tetragonal Mn<sub>2</sub>B was studied in DFT-PBEsol, where its Mn spin magnetic moment m<sub>s</sub> equals 0.56 μ_B.
Within revPBE+D3, franklinite (ZnFe<sub>2</sub>O<sub>4</sub>) is found to have a lattice parameter a of 8.466 Å. As measured, it has a = 8.443 Å (spinel, X-ray diffraction).
chalcopyrite AgGaSe<sub>2</sub> (I-42d) was studied in r²SCAN+D4, where its lattice parameter a equals 5.992 Å and its lattice constant c equals 10.934 Å. Measurements on it find a = 5.96 Å.
RbInS<sub>2</sub> (C2/c) was studied in HSEsol, where its volume equals 29.2 A^3/atom. Experimentally, it has a volume of 29.33 Å³/atom (diffraction).
Within DFT-HSE06, cubic Laves phase NdIr<sub>2</sub> is found to have a volume of 18.4 A^3/atom. As measured, NdIr2 (Fd-3m) has a volume of 18.33 Å³/atom (diffraction).
TlAgSe<sub>2</sub> (P-31m) was studied in r²SCAN0 (remark: it relaxed far from the starting structure), where its calculated lowest direct bandgap equals 0.76 eV.
rock-salt PbTe was studied in HSEsol, where its calculated bandgap energy equals 1.03 eV. Experiment gives it a band gap of 0.19 eV (rock salt, 4 K, earlier experiment).
zinc-blende BN was studied in LAK, where its orientation-averaged shear modulus G equals 407 GPa, its isotropic Young's modulus equals 900 GPa, its isotropic transverse contraction ratio equals 0.105, its elastic stiffness constant C<sub>11</sub> equals 825 GPa, its elastic stiffness constant C<sub>12</sub> equals 157 GPa and its elastic stiffness constant C<sub>13</sub> equals 157 GPa. Experimentally, BN (F-43m) has a shear modulus of 409 GPa (cubic), a Young's modulus of 850 GPa (cubic, ceramic, 298 K), a Poisson's ratio of 0.12 (cubic), a C11 of 820 GPa (cubic, 298 K) and a C12 of 190 GPa (cubic (c-BN)).